Computed values

Calculations on ordered PbSe0.5Te0.5 (P4/mmm, No. 123) (ordered P2/m structure with 67% unlike-atom pairs) with PET-MAD-S 1.6 (machine-learned potential) yield an energy difference ΔE with respect to the R-3m ordered configuration of 27.83 meV/atom.
With hybrid DFT (HSE06), we obtain for an atomically thin sheet of zinc nickel bromide (Zn3NiBr8) an ionization potential of 7.72 eV.
Calculations on indium gallium zinc oxide (InGaZnO4) (R3m, No. 160) with PET-MAD-S 1.6+D3(BJ) (machine-learned potential) yield a V/N of 11.5 Å³/atom.
With SevenNet-l3i5 (machine-learned potential), we obtain for Pb2AsNbO6 (Pmm2, No. 25) a lowest optical-branch frequency at the BZ center (negative for an imaginary mode) of -288.7 cm⁻¹.
Calculations on tantalum phosphide (TaP) (P-6m2, No. 187) (biaxially strained by -1.5% in the (11-20) plane) with DFT (r2SCAN) yield a density of states within about 0.2 eV of the Fermi energy of 0.143 states/eV per atom, an elastic strain energy of 9.788 meV/atom and a mean in-plane stress σ∥ (positive = tensile) of -6.405 GPa.
With DFT-PBEsol, we obtain for manganese telluride (MnTe) (P63/mmc, No. 194) (biaxially strained by +2.4% in the (0001) plane) a length of lattice vector a of 4.073 angstrom, a c-axis lattice parameter of 12.65 angstrom, a D_calc of 6.669 g/cc, a mean nearest-neighbour (NN) spacing of 2.819 angstrom, a d_min(Te–first shell) of 2.804 angstrom and a distance from tellurium to the furthest atom in its first coordination sphere of 2.865 angstrom. When unstrained MnTe (α, NiAs type, P63/mmc) is measured, the density is 6.062 g/cm³ (298 K, X-ray unit cell volume).
Calculations on strontium tantalum tin oxide (Sr3Ta2SnO9) (P4/mmm, No. 123) with MACE-MPA-0 (machine-learned potential) yield a V/N of 13.6 Å³/atom.
Calculations on Sn3SeTe2 (C2/m) (+1.6% uniaxial strain along [010], other dimensions held) with DFT-PBEsol yield an elastic strain energy of 2.001 meV/atom and a tension-positive uniaxial stress of 1.357 GPa.
Calculations on lithium silver gold fluoride (Li3AgAuF5) (Imm2, No. 44) with vdW-DF2 yield a formation energy from the elements of -2.38 eV per atom.
With DFT-PBE, we obtain for hafnium vanadium titanium oxide (HfVTi2O8) (Cmmm, No. 65) (remark: doubtful: it includes the strain energy of another functional's geometry) a formation energy from the elements of -3.01 eV per atom.
With DFT-PBEsol, we obtain for Na5H7Se4O18 (P-1, No. 2) (+2.4% (010) biaxial strain, out-of-plane dimension fixed) a calculated Eg (direct) of 3.343 eV.
With PBE+D3(BJ), we obtain for Bi4Sb2Te9 (C2/m, No. 12) (-3% uniaxial strain parallel to [010]) an elastic strain energy of 4.812 meV/atom and a tension-positive uniaxial stress of -1.585 GPa.
Calculations on ordered Ge0.5Si0.5O2 (P-421m, No. 113) (biaxially strained by -2.4% in the (100) plane) with DFT-PBEsol (remark: doubtful) yield an elastic strain energy of 15.19 meV/atom.
With SCAN, we obtain for rhenium boride (Re3B) (Cmcm, No. 63) (-1.5% uniaxial strain parallel to [100]) a calculated electronic band gap of 0.00 eV. Experimentally, unstrained Re3B (Cmcm) has a band gap of 0 eV (a metal, no gap).
Calculations on SiO2 (I41/amd, No. 141) with SevenNet-0+D3(BJ) (machine-learned potential) yield a ΔE relative to P1 of 115.7 meV/atom.
With r2SCAN+D3(BJ), we obtain for In2Ga2SSe3 (P3m1, No. 156) a calculated Eg (direct) of 0.944 eV.
Calculations on TiCo intermetallic (Pm-3m, No. 221) with PET-OMat-S (machine-learned potential) yield a V/N of 13.3 Å³/atom.
Calculations on ordered Ge0.5Si2.5N4 (Pm, No. 6) (biaxially strained by +1.5% in the (001) plane) with GFN1-xTB (tight binding) yield a hole conductivity effective mass (directional harmonic mean) of 1.808 m₀, an elastic strain energy of 5.108 meV/atom and a mean in-plane stress σ∥ (positive = tensile) of 4.660 GPa.
Calculations on potassium tantalum niobium oxide (K2TaNbO6) (P4mm, No. 99) with SevenNet-l3i5 (machine-learned potential) yield a V/N of 13.4 Å³/atom.
With MS2, we obtain for Si4GeC3 (P-43m, No. 215) (remark: doubtful) a density of states within about 0.2 eV of the Fermi energy of 0.091 states/eV per atom.
Calculations on AgIn intermetallic (R-3m, No. 166) with optB88-vdW yield a calculated electronic band gap of 0.00 eV.
Calculations on tin sulfide (SnS) (Cmce, No. 64) with r2SCAN+rVV10 yield an electron effective mass of 0.27 m₀. When SnS (Pnma) is measured, the electron mass is 0.45 m_e (density-of-states, approximate).
Calculations on calcium nitride (Ca2N) (R-3m, No. 166) with PET-OMAD-S (machine-learned potential) yield a V/N of 24.8 Å³/atom. Experimentally, it has a volume of 24.02 Å³/atom (298 K, diffraction).
With PET-MAD-S 1.6 (machine-learned potential), we obtain for ordered W0.5Mo0.5N (P-6m2, No. 187) (+2% (0001) biaxial strain, out-of-plane dimension fixed) (remark: without LO-TO splitting) a highest Γ-point phonon frequency of 479 cm⁻¹.